Calculated properties

Within HSE06+D3, C₂H₆Se₆ (space group P2₁/c) (ε = -1.5% along [010], all other strain components zero) is found to have a theoretical smallest direct gap of 1.372 eV, a hole mass (harmonic mean over directions) of 2.709 m_e, an energy relative to the unstrained cell of 0.172 meV/atom and a uniaxial stress, positive in tension of -0.113 GPa.

ordered Zn₀.₇₅Hg₀.₂₅Se (space group Cm) was studied in HSE06, where its theoretical smallest direct gap equals 1.464 eV.

Within PBEsol, Hf₃GeO₈ (space group I4̄2m) (keeping the Hf₃SiO₈ lattice) is found to have a theoretical smallest direct gap of 4.819 eV.

Within HSE06+D3, C₆F₈O₄ (space group P1̄) (under uniaxial strain of -3% in the [100] direction) is found to have a theoretical smallest direct gap of 4.575 eV.

Within HSE06@PBE, Cd₂BaP₂ (space group P3̄m1) (biaxial ε_∥ = -3%, (112̄0) plane) is found to have a theoretical smallest direct gap of 1.459 eV. Experiment gives unstrained Cd2BaP2 (P-3m1) a band gap of 1.51 eV (extrapolated with Varshni's formula, for 0 K, by photoluminescence).

Within LDA, C₃H₆NSb (space group C2/c) (at a pressure of 1 GPa) is found to have a theoretical smallest direct gap of 3.436 eV.

CsPbCO₃H (space group P6̄m2) (at a pressure of 3 GPa) was studied in HSE06@PBE, where its theoretical smallest direct gap equals 1.689 eV.

AgAlS2 (space group P3m1) was studied in HSE06, where its theoretical smallest direct gap equals 2.958 eV and its hole mass (harmonic mean over directions) equals 0.660 m_e. Experiment gives AgAlS2 (chalcopyrite, I-42d) a band gap of 3.13 eV.

Within HSE06, CuInS₂ (space group R3̄m) is found to have a theoretical smallest direct gap of 2.386 eV. As measured, CuInS2 (chalcopyrite, I-42d) has a band gap of 1.5 eV (298 K).

Within PBE0, RhKSe₂ (space group R3̄m) is found to have a theoretical smallest direct gap of 2.647 eV.

C₁₁H₁₅CuCl₂N₂O₂ (space group P1) (at a pressure of 2 GPa) was studied in HSE06+D3(BJ), where its theoretical smallest direct gap equals 1.529 eV and its hole mass (harmonic mean over directions) equals 3.339 m_e.

Within HSE06+D3, C4H6N2S2Sn (space group Pmmn) (at 4 GPa) is found to have a theoretical smallest direct gap of 4.735 eV and a hole mass (harmonic mean over directions) of 2.164 m_e.

Within HSE06+D3(BJ), WMoAs2Br2 (space group P3m1) is found to have a theoretical smallest direct gap of 1.535 eV.

Within LAK, Na2ScBiSe2S2 (space group P2/m) is found to have a theoretical smallest direct gap of 2.264 eV.

Pt3NiS8 (space group R-3m) was studied in LDA, where its theoretical smallest direct gap equals 0.379 eV.

Within HSE06, ordered AgGe₀.₅Si₀.₅Te₂ (space group Fmm2) (under uniaxial strain of -2% in the [001] direction) is found to have a theoretical smallest direct gap of 0.624 eV.

Within PBEsol, NaHCl₂ (space group Pnnm) (under uniaxial strain of +4.5% in the [010] direction) is found to have a theoretical smallest direct gap of 5.454 eV.

Within r2SCAN, Ca₅BaO₆ (space group C2/m) (biaxial ε_∥ = -1.5%, (001) plane) is found to have a theoretical smallest direct gap of 3.698 eV.

Within vdW-DF-cx, HfCdN₂ (space group I4₁/amd) is found to have a theoretical smallest direct gap of 1.573 eV.

ordered KIn₀.₅Ga₀.₅Sb (space group Cm) was studied in HSE06, where its theoretical smallest direct gap equals 0.661 eV, its shear modulus (Hill average) equals 9.93 GPa, its Young's modulus (Hill average) equals 25.97 GPa, its Poisson's ratio (Hill average) equals 0.308, its longitudinal speed of sound in a polycrystal equals 2.975 km/s and its transverse speed of sound in a polycrystal equals 1.568 km/s.

Within HSE06, Cd3HgZn6S10 (space group Pm) is found to have a theoretical smallest direct gap of 2.177 eV.

lithium hydrogen selenide (space group Cc) was studied in B3PW91, where its theoretical smallest direct gap equals 4.163 eV and its median energy of the optical transitions equals 8.378 eV.

hexagonal lanthanum oxide was studied in TPSS, where its theoretical smallest direct gap equals 4.148 eV. Experimentally, La2O3 (C-form, Ia-3) has an optical gap of 5.6 eV (film, onset of strong absorption, UV absorption edge).

Ag₃Na₃As₂ (space group R3̄m) (under uniaxial strain of +1.2% in the [11̄00] direction) was studied in HSE06, where its theoretical smallest direct gap equals 1.100 eV, its energy relative to the unstrained cell equals 0.268 meV/atom and its uniaxial stress, positive in tension equals 0.316 GPa.